Within rev-vdW-DF2, a sheet of ZnBi2Te4 in R-3m (1 layer) is found to have a computed smallest direct gap of 0.996 eV.
Within DFT (PBEsol), a (100)-oriented orthorhombic intermetallic FeCoPt surface in Imm2 (film thickness 6.6 Å) is found to have a mean distance to the nearest neighbour of 2.450 Å, a distance between the film's outermost nuclei of 5.172 Å and a shortest distance between two atoms of 2.383 Å.
Within PBE+D3(BJ), a (0001)-oriented hexagonal Na3Sb surface in P63/mmc (film thickness 19.1 Å) (remark: doubtful: it includes the strain energy of another functional's geometry) is found to have a surface energy of 0.42 J/m2.
a (010)-oriented orthorhombic ordered Hf1.5Ti0.5N surface in Amm2 (film thickness 11.2 Å) was studied in DFT (PBEsol), where its surface energy equals 2.58 J/m2.
The (11-20) surface of LiInS2 in R3m (5.6 Å film) was studied in DFT (PBEsol), where its surface energy equals 0.48 J/m2.
Within mBJ, phosphorus substituting for selenium (P_Se) (6-fold site) in trigonal SnGe2Se2Te in P3m1 (12.5% P doping) is found to have a computed widest gap near the Fermi level of 0.356 eV and a computed gap between filled and empty levels of 0.000 eV.
Experimentally, Al (fcc, Fm-3m) has a mean surface energy of 1.1 J/m². Within SevenNet-0 (machine-learned potential), a (110)-oriented cubic Al surface in Fm-3m (film thickness 7.1 Å) is found to have a surface energy of 0.73 J/m2.
Within DFT (r2SCAN), a (110)-oriented tetragonal ordered Sr0.5Ca0.5Te surface in P4/mmm (film thickness 9.7 Å) is found to have an electron affinity of 2.48 eV.
As measured, CdSe (hexagonal, P63mc) has a formation enthalpy of -144.8 kJ/mol, or -0.7504 eV/atom (298 K). zinc-blende CdSe in F-43m was studied in SevenNet-0 (machine-learned potential), where its formation energy equals -0.63 eV/atom.
monoclinic ordered Si3.5Ge0.5C3 in Cm was studied in DFT (r2SCAN), where its lattice constant a equals 10.61 Å, its lattice constant b equals 3.146 Å, its lattice constant c equals 9.668 Å and its β of the conventional cell equals 95.80 °.
Experimentally, Na2Se (Fm-3m) has a volume of 26.31 Å³/atom (diffraction). antifluorite Na2Se in Fm-3m was studied in DFT (PBE), where its volume equals 26.7 Å³/atom.
A neutral barium vacancy (V_Ba) (site 2 of 3) in hexagonal Ba4Ta2O9 (barium tantalum oxide) in P63/m (supercell size: 30 atoms) was studied in DFT (PBEsol), where its mean outward shift of the defect site's first shell of neighbours equals 0.150 Å and its largest shift of a host atom equals 0.296 Å.